Zr3Ta2C5 in No. 12 by r2SCAN+SOC → density of states within about 0.2 eV of the Fermi level 0.231 states/eV per atom
BaSnCuSe3, (001) film, about 9 Å thick (on the ordered crystal's own axes) by r²SCAN → density of states within about 0.2 eV of the Fermi level 0.565 states/eV per atom
Sc2ZrAl5 in I4/mmm, (100) surface, 8.2 Å film by HSE06 → density of states within about 0.2 eV of the Fermi level 0.333 states/eV per atom
UGeTe in No. 139 by HSE06 → density of states within about 0.2 eV of the Fermi level 0.217 states/eV per atom, spin polarisation near the Fermi level 18.32 %, largest spin moment on one atom 1.934 μB [experiment: ordered moment 1.5 μB (for U, 4 K, neutron powder diffraction)]
RuAl6Si2 in P-62m, (10-10) surface, 11.7 Å film by PBEsol → density of states within about 0.2 eV of the Fermi level 0.262 states/eV per atom
ScRuCoP2 in No. 119, (1 0 0) surface, 5.7 Å slab by HSE06 → density of states within about 0.2 eV of the Fermi level 0.407 states/eV per atom
CoPtSi2 in No. 4, (0 0 1) surface, 4.7 Å slab by PBEsol → density of states within about 0.2 eV of the Fermi level 0.517 states/eV per atom
L12 AgCu3 in Pm-3m by r2SCAN+rVV10 → density of states within about 0.2 eV of the Fermi level 0.297 states/eV per atom
VCr3 in No. 63 by r²SCAN → density of states within about 0.2 eV of the Fermi level 0.507 states/eV per atom
Au8Ag in No. 139, (1 1 0) surface, 18.3 Å slab by MS0 (remark: doubtful) → density of states within about 0.2 eV of the Fermi level 0.255 states/eV per atom
Ta11Nb in No. 65, (0 1 0) surface, 20.9 Å slab by optPBE-vdW → density of states within about 0.2 eV of the Fermi level 1.345 states/eV per atom
YScAs in P4/nmm, (100) surface, 8.1 Å film by MS-PBEl → density of states within about 0.2 eV of the Fermi level 1.017 states/eV per atom